Computed values

RuCoNiSi6 (space group Imm2, No. 44), at 8 GPa by DFT-PBE → volume 13.2 Å^3/atom
MnCoNi (space group P3m1), +3% biaxial strain in the (0001) plane by DFT-PBEsol → magnetization M 0.44 Bohr magnetons per atom
AgLu2Ge2 (space group P4/mbm, No. 127) by DFT-PBEsol → ΔE_f -0.70 eV atom⁻¹
LiSbO2 (space group Pmma) by PBEsol+D3 → theoretical E_gap 1.62 eV
Li2GaAlTe4 (space group I-4, No. 82) by DFT-PBE → volume 30.7 Å^3/atom
ZnO (space group F-43m, No. 216) by DFT (r2SCAN) → volume 11.8 Å^3/atom [observed: ZnO (P63mc): volume 11.90 Å³/atom (298 K, diffraction)]
Hf2TiNbN4 (space group R3m, No. 160) by PET-OMAD-S (machine-learned potential) → G_H 143.1 GPa, modulus of elasticity (Hill average) 363.3 GPa, second-order elastic constant C11 441.3 GPa, second-order elastic constant C12 136.7 GPa, second-order elastic constant C13 205.9 GPa, second-order elastic constant C33 380.1 GPa
BaZnOS (space group Cmcm, No. 63) by DFT-PBEsol → ΔE_f -1.87 eV atom⁻¹
Sr3ZrHfTiO9 (space group Amm2, No. 38), -0.75% biaxial strain in the (100) plane by DFT (LDA) → electron effective mass 0.62 m0
LaSc2S4Br (space group P4/mmm, No. 123), +3% shear strain between [001] and [100] by DFT-PBEsol (remark: doubtful) → mean clamped-ion dielectric constant 6.166, isotropically averaged refractive index n(λ → ∞) 2.483
SnSi3O8 (space group P3, No. 143), +1.5% biaxial strain in the (0001) plane by DFT-PBEsol → theoretical E_gap 3.39 eV
AlGaS3 (space group R32, No. 155) by MACE-MPA-0 (machine-learned potential) → second-order elastic constant C44 25.06 GPa, ν (Hill average) 0.336, polycrystalline longitudinal elastic wave velocity v_l 6.220 km s⁻¹, transverse elastic wave velocity in the polycrystal 3.094 km s⁻¹, elastic Debye temperature θ_D 392.8 K